tolovkite (IrSbS) in P213 by r2SCAN+D4 -> volume per atom 18 A^3/atom [lab value: IrSbS (Pca21): volume = 18.23 Å³/atom (diffraction)]
Ti5CN4 in R-3m by r2SCAN+rVV10 -> shear modulus G 208 GPa, E-modulus 506 GPa [lab value: Ti5CN4 (alloy, Fm-3m): Young's modulus = 451 GPa (298 K, sound velocity)]
MnNi₇ in Fm3̄m by DFT-r2SCAN -> crystallographic density Dx 8.92 g/cm3, decomposition energy ΔEd (compound minus competing phases) 17 meV per atom, cohesive energy 4.56 eV/atom, Fermi-level density of states 0.92 per eV per atom
Nd2Co3Al9 in Cmcm by DFT-r2SCAN -> crystallographic density Dx 5.21 g/cm3, decomposition energy ΔEd (compound minus competing phases) 24 meV per atom, Fermi-level density of states 0.45 per eV per atom
KMgBO₃ (100) surface in P2₁3 by DFT-r2SCAN -> surface energy σ 0.8 J/m²
TiV₂O₄ in Fd3̄m by DFT-r2SCAN -> shear modulus G 64 GPa, E-modulus 171 GPa
ZnMoO₄ in P2/c by DFT-r2SCAN -> BTE-calculated LTC along the a axis at 300 K using r2SCAN 3.59 W/mK, b-axis lattice thermal conductivity at 300 K from the Boltzmann transport equation with r2SCAN 1.86 W/mK, c-axis lattice thermal conductivity at 300 K from the Boltzmann transport equation with r2SCAN 5.29 W/mK, κ-weighted median phonon MFP (r2SCAN, BTE, 300 K) 6.3 nm, average lattice thermal conductivity κL at 300 K without isotope scattering (Boltzmann transport equation, r2SCAN) 3.61 W/mK, r2SCAN BTE 4ph share of heat-carrying phonon scattering at T = 300 K 10.7 %
In₂AlBi₃ in I4̄m2 by r2SCAN+rVV10 -> crystallographic density Dx 6.84 g/cm3, decomposition energy ΔEd (compound minus competing phases) 16 meV per atom, cohesive energy 2.79 eV/atom, Fermi-level density of states 0.01 per eV per atom
Ir₅Ge₇ in I4mm by DFT-r2SCAN -> shear modulus G 67 GPa, E-modulus 179 GPa
L21 Fe₂TiSi by r2SCAN+rVV10 -> shear modulus G 175 GPa, E-modulus 428 GPa
TaS in P6̄m2 by r2SCAN, from the optical spectrum -> free-carrier plasma frequency ωp 6.90 eV
Ho₂Sn₂O₇ in Fd3̄m by HSE06, with a core hole and no reference -> average O 1s core-electron binding energy (CEBE) computed with a core hole in HSE06 526.70 eV
LaCu₄Al in Cmmm by DFT-r2SCAN -> volume per atom 16 A^3/atom
rock-salt SrO in Fm3̄m by Boltzmann equation in the hybrid HSE06 -> relative coherence contribution to the lattice thermal conductivity at 300 K (BTE, HSE06) 1.00 %, κph anisotropy ratio (max/min, 300 K, HSE06-BTE) 1.00, HSE06-BTE phonon thermal conductivity at 300 K, minimised over all directions 11.68 W/mK, HSE06 mean relative line width of the phonon modes at 300 K from the Peierls-Boltzmann equation 2.99 %, direction-averaged lattice thermal conductivity κ_lat at 300 K from the HSE06 phonon BTE 11.68 W/mK, directionally averaged HSE06 κL at 300 K with 20 nm grains 4.06 W/mK [lab value: thermal conductivity = 10 W/(m K) (ceramic, 298 K)]
Sc2GeSe in I41/amd, temperature: 300 by DFT-r2SCAN (remark: without scattering by electrons; metallic, and in good metals electrons carry most of the heat; the lattice part leaves out scattering by electrons, so may be too high) -> maximum directional lattice thermal conductivity at 300 K from the Boltzmann transport equation with r2SCAN 27.10 W/mK, average lattice thermal conductivity κL at 300 K without isotope scattering (Boltzmann transport equation, r2SCAN) 26.65 W/mK, BTE-calculated LTC along the a axis at 300 K using r2SCAN 27.10 W/mK, b-axis lattice thermal conductivity at 300 K from the Boltzmann transport equation with r2SCAN 27.10 W/mK, c-axis lattice thermal conductivity at 300 K from the Boltzmann transport equation with r2SCAN 17.85 W/mK
PtSe₂ in P3̄m1 by DFT-r2SCAN -> magnetic moment per atom 0.0 μ_B/atom
LiTiVO₄ in Imma by r2SCAN+U -> shear modulus G 72 GPa, E-modulus 183 GPa
PbPdBr₆ in C2/c by DFT-r2SCAN -> shear modulus G 7 GPa, E-modulus 19 GPa
MgSb₄Te₇ in P3̄m1 by strained cells' levels (r2SCAN, without spin-orbit coupling) -> valence-band deformation potential 6.5 eV
Ir3Te8 in R-3 by r2SCAN+rVV10 -> volume per atom 24 A^3/atom
ScHf3N4 in Cmmm by DFT-r2SCAN -> crystallographic density Dx 11.48 g/cm3, cohesive energy 7.29 eV/atom, Fermi-level density of states 0.27 per eV per atom
LiAlTiO₄ (110) surface in Imma by DFT-r2SCAN (remark: may be polar) -> surface energy σ 1.3 J/m²
Tm₃AsS₂ in Immm by DFT-r2SCAN -> compression modulus 101 GPa
MgNbPd₆ in P4/mmm by DFT-r2SCAN -> energy width of the hyperbolic regime 0.07 eV, C* (CIE L*C*h) 2, CIE 1976 lightness (L*) 83, colour coordinate a* -1, b* color value (+ yellow, − blue) 1, lowest plasma energy Ep over electric-field directions 2.36 eV